First-principles data

InSeI in No. 156 by rev-vdW-DF2 => volume 31.2 Å³/atom [measured: InSeI (I41/a): volume = 36.45 Å³/atom (diffraction)]
Ti$_3$Fe$_4$Ga in No. 123 by TM => volume 12.3 Å³/atom
CsSbN$_2$ in No. 227 by r²SCAN (remark: doubtful: two programs disagree under PBEsol) => volume 22.0 Å³/atom
Zn5Te2SSe2 in P1, P1 order with 39% unlike pairs by PET-OMAD-S (machine-learned potential) => volume 23.8 Å³/atom
Co$_6$TiSi$_4$ in No. 187, external pressure of 2 GPa by PBEsol => volume 11.3 Å³/atom
Pd4Tl3 in R-3 by PBEsol => volume 18.2 Å³/atom
MnGe$_2$ in No. 140 by MACE-MPA-0 (machine-learned potential) => volume 15.3 Å³/atom
Zr3GeO8 in I-42m, at 4.5 GPa by HSE06 => volume 10.7 Å³/atom [measured: Zr3GeO8 (I-42m) at ambient pressure: volume = 10.91 Å³/atom (diffraction)]
CoCu4In in F-43m by r²SCAN (remark: doubtful: the cells may be in different spin or electronic states, so their differences needn't come from the stated change) => volume 13.1 Å³/atom
BaYCuS$_3$ in No. 63 by r²SCAN => volume 23.1 Å³/atom
C$_8$H$_2$Cl$_4$O$_4$ in No. 12, external pressure of 4.5 GPa by r²SCAN+D3(BJ) => volume 11.8 Å³/atom
W$_3$MoO$_{12}$ in No. 107, external pressure of 3 GPa by PBEsol => volume 13.7 Å³/atom
Rh$_2$NiPtAl$_4$ in No. 38, external pressure of 10 GPa by r²SCAN => volume 12.7 Å³/atom
CoV in No. 221, uniaxial strain ε = -1% along [110] by CHGNet 0.3.0 (machine-learned potential) => volume 12.2 Å³/atom
USi3 in Pm-3m, +1.5% biaxial strain in the (001) plane by LDA+SOC => volume 16.0 Å³/atom [measured: unstrained USi3 (Pm-3m): volume = 16.36 Å³/atom (diffraction)]
LiY2Cu2 in P4/mbm, at 2 GPa by r²SCAN+rVV10 => volume 20.4 Å³/atom